First-principles data

DFT (r2SCAN) run on AgCa₃O₄ [Pm-3m, #221] finished: Ag-4d N(EF) per eV per Ag atom = 0.45, Ca-3d N(EF) per eV per Ca atom = 0.005, O-2p N(EF) per eV per O atom = 0.20
DFT (r2SCAN) run on Ag₄Pd₃ [Immm, #71] finished: mean atoms-in-molecules (AIM) charge on Pd = -0.15 e, mean atoms-in-molecules (AIM) charge on Ag = 0.11 e
DFT (r2SCAN) run on PuLi₂F₈ [C2/m, #12] finished: Pu-site μ_spin magnitude (incl. SOC) = 1.83 μB, spin contribution to the total magnetic moment with SOC = 1.89 μB per formula unit
hybrid DFT (HSE06) run on lacroixite (NaAlPO₄F) finished: computed VBM–CBM gap = 7.75 eV
DFT (r2SCAN) run on WGeAs [C2/m] finished: electronic density of states at the Fermi level N(EF) = 0.11 per eV per atom
DFT (r2SCAN) run on In₃Mo₂Ti₄C₃ [C2/c, #15] finished: minimum molybdenum–carbon bond distance d_min = 2.07 Å, minimum titanium–carbon bond distance d_min = 2.11 Å, minimum titanium–indium bond distance d_min = 2.97 Å
r²SCAN+rVV10 run on Cs2PbGeCl6 [Fm-3m] finished: Vzz(Cs) = 0.00 ×10²¹ V/m², Vzz(Pb) = 0.00 ×10²¹ V/m², Vzz(Ge) = 0.00 ×10²¹ V/m², Vzz(Cl) = 10.4 ×10²¹ V/m², η of the EFG at Cl = 0.00, magnitude of the Cl quadrupole coupling constant = 20.6 MHz
DFT (r2SCAN) run on Zn6InGa6 [Immm] finished: interband contribution to ε2 at 0.5 eV = 270, interband contribution to ε2 at 0.75 eV = 168, interband contribution to ε2 at 1 eV = 102, interband contribution to ε2 at 1.25 eV = 66, interband contribution to ε2 at 1.5 eV = 43, interband contribution to ε2 at 2 eV = 24
r²SCAN+U run on Ba2AlWO6 [I4/mmm] finished: band-gap shift per unit pressure = -12.4 meV/GPa, computed band-gap deformation potential dE_g/d ln V = 2.17 eV, computed hydrostatic deformation potential of the lowest direct gap (dE/d ln V) = 2.17 eV, relative change in magnetic moment per unit volumetric strain, (dM/M)/(dV/V) = 0.30, K = 175 GPa
DFT (r2SCAN) run on CuPd₂Y₄ [R-3m, #166] finished: small-sphere absorption in water over the 400–700 nm range = 33 μm²/μm³, small-sphere absorption in water over the 700–1350 nm range = 6.5 μm²/μm³
r²SCAN+rVV10 run on MgCaSe₂ [Cmcm, #63] finished: occupation n_4p per Se atom = 5.4, occupied Se 4p band centre relative to the VBM = -1.83 eV
DFT (r2SCAN) run on calcite-type InBO₃ finished: band-gap shift per unit pressure = 57.1 meV/GPa, computed band-gap deformation potential dE_g/d ln V = -9.56 eV, computed hydrostatic deformation potential of the lowest direct gap (dE/d ln V) = -10.1 eV, K = 167 GPa; vs observed: bulk modulus 158 GPa (synchrotron powder XRD in a diamond anvil cell at room temperature)
DFT (r2SCAN) run on SnPt₂U₂ [P4₂/mnm, #136] finished: occupation n_6d per U atom = 2.7, occupied U 6d band centre relative to EF = -3.28 eV, occupation n_5f per U atom = 3.0, occupied U 5f band centre relative to EF = -0.81 eV, occupation n_5d per Pt atom = 8.7, occupied Pt 5d band centre relative to EF = -4.00 eV
DFT (r2SCAN) run on InAuPd₂ [Pmma, #51] finished: CIELAB lightness L* = 80, CIE 1976 a* coordinate = -3, b* value = 5, chroma C* = 5
r²SCAN+rVV10 run on Bi₂BaS₄ [Cmcm, #63] finished: heat of formation = -1.05 eV atom⁻¹
DFT (r2SCAN) run on Mo₅W₅V₂ [C2/m, #12] finished: bandgap calculated with spin–orbit coupling (SOC) = 0.00 eV